DFT results

Cd2MgTe3 (#36), -2.25% uniaxial strain along [001], other dimensions held by HSE -> computed smallest direct gap 2.220 eV
TlLiCd3O4 (Cm) by r²SCAN -> computed smallest direct gap 1.567 eV
LaCl2I (R-3m) by HSE06+D3(BJ) -> computed smallest direct gap 3.783 eV, hole mass (harmonic mean over directions) 1.358 m_e, shear modulus (Hill average) 8.31 GPa, Young's modulus (Hill average) 22.95 GPa, elastic constant C11 67.39 GPa, elastic constant C12 57.37 GPa
F6In2Zr (#12), +2% uniaxial strain along [100], other dimensions held by AM05 -> computed smallest direct gap 3.295 eV
CdMgMo2N4 (#164), on the lattice of MgZnMo2N4 by HSE -> computed smallest direct gap 2.375 eV
ordered Cd0.25Hg0.75Te (#121), on the lattice of MgHg3Te4 by HSE12 -> computed smallest direct gap 0.555 eV
BiCoZr (#216) by HSE -> computed smallest direct gap 2.348 eV
AgGa2NaS4 (#82) by DFT-LDA -> computed smallest direct gap 1.687 eV
MgCd2Zn2S5 (R3m) by HSE -> computed smallest direct gap 2.724 eV
CdCuGaS3 (#8), -1.5% biaxial strain in the (001) plane by GGA-PBEsol -> computed smallest direct gap 0.261 eV
ordered CdSe0.6Te0.4 (#160), -0.75% uniaxial strain along [0001] by HSE -> computed smallest direct gap 1.016 eV, energy relative to the unstrained cell 0.315 meV/atom, uniaxial stress, positive in tension -0.431 GPa [observed: CdSe0.6Te0.4 (hexagonal, P63mc): band gap = 1.55 eV (film, optical absorption)]
Al4As4InSb (#160) by DFT-LDA -> computed smallest direct gap 0.659 eV
Ag2B2TeS2Se (C2), +3.6% biaxial strain in the (001) plane by RS-DDH -> computed smallest direct gap 2.201 eV
TiSnPtS6 (P3m1), on the lattice of TiSnPtSe6 by HSE06+D3(BJ) -> computed smallest direct gap 1.060 eV
ordered Ge0.5Si0.5C (#187), at 3 GPa by HSE06+D3(BJ) -> computed smallest direct gap 2.300 eV
orthorhombic cadmium orthostannate, +2.4% biaxial strain in the (100) plane by GW (G0W0@r²SCAN) -> computed smallest direct gap 1.566 eV
In2Al2AsSb3 (P3m1) by HSE -> computed smallest direct gap 0.393 eV
B3InN4 (#215), +2% biaxial strain in the (111) plane, other dimensions held by GFN1-xTB (tight binding) -> computed smallest direct gap 3.448 eV
AgAlS2 (silver aluminium sulfide) (#194) by PBE0 -> computed smallest direct gap 3.621 eV [observed: AgAlS2 (I-42d): band gap = 3.13 eV (single crystal, room-temperature gap)]
Mg4CdZnSe6 (P2/m) by GGA-PBEsol -> computed smallest direct gap 0.859 eV
Ba2Ca2As2O (I4/mmm) by DFT-LDA -> computed smallest direct gap 0.386 eV
Sn3S5Se (P31m), +0.75% biaxial strain in the (0001) plane by rVV10 -> computed smallest direct gap 0.829 eV
NaSe (C2/m), on the lattice of NaS by HSE -> computed smallest direct gap 1.786 eV
AsPO4 (Cmcm) by GW (G0W0@PBEsol) -> computed smallest direct gap 6.213 eV
Na2CdSnS4 (I-4), +1.12% shear strain between [110] and [001] by HSE -> computed smallest direct gap 3.012 eV
Rb2ZrCl6 (rubidium hexachlorozirconate) (#148), +1.2% biaxial strain in the (11-20) plane by HSEsol -> computed smallest direct gap 4.780 eV
3C-silicon carbide, +4.5% biaxial strain in the (111) plane, other dimensions held by HISS -> computed smallest direct gap 5.987 eV [observed: unstrained SiC (3C, F-43m): smallest direct gap = 6.0 eV (298 K)]
MgSe (magnesium selenide) (#136), -0.8% biaxial strain in the (100) plane by GW (G0W0@HSE06) -> computed smallest direct gap 4.605 eV [observed: unstrained MgSe (zinc blende, F-43m): band gap = 4.05 eV (300 K)]
MgHgS2 (R3m), at 3 GPa by LMBJ -> computed smallest direct gap 1.895 eV
Ge3Si11 (#119), on the lattice of Sn3Si11 by HSE -> computed smallest direct gap 1.224 eV
AgTeTl (#62) by HSE -> computed smallest direct gap 1.251 eV
GeMgO6Y2 (#148) by QSGW -> computed smallest direct gap 8.284 eV